## YAlB2O6 (space group R-3, no. 148)
HSE06 hybrid DFT results
volume: 9.7 Å³ per atom

## ordered GaP0.2As0.8 (space group Imm2, no. 44), +1.5% biaxial strain in the (001) plane
r2SCAN meta-GGA results
volume: 22.6 Å³ per atom

## HfSi3C4 (space group Amm2, no. 38)
MACE-MPA-0 (machine-learned potential) results
volume: 12.0 Å³ per atom

## MoO3 (space group P6/mmm, no. 191)
r2SCAN meta-GGA results
volume: 10.6 Å³ per atom
observed: MoO3 (Pnma): volume = 12.68 Å³/atom (293 K, diffraction)

## Fe3MnPtNi7 (space group Pmmm, no. 47)
HSE06 hybrid DFT results
volume: 12.1 Å³ per atom

## Sb (space group C2/m, no. 12)
vdW-DF-cx results
volume: 30.4 Å³ per atom
observed: Sb (R-3m): volume = 29.96 Å³/atom (4 K, diffraction)

## Cd5HgS5Te (space group P3m1, no. 156)
Stillinger-Weber (force field) results
volume: 26.2 Å³ per atom

## YCuSnS3 (space group P21/m, no. 11)
PET-OMAD-S (machine-learned potential) results
volume: 20.7 Å³ per atom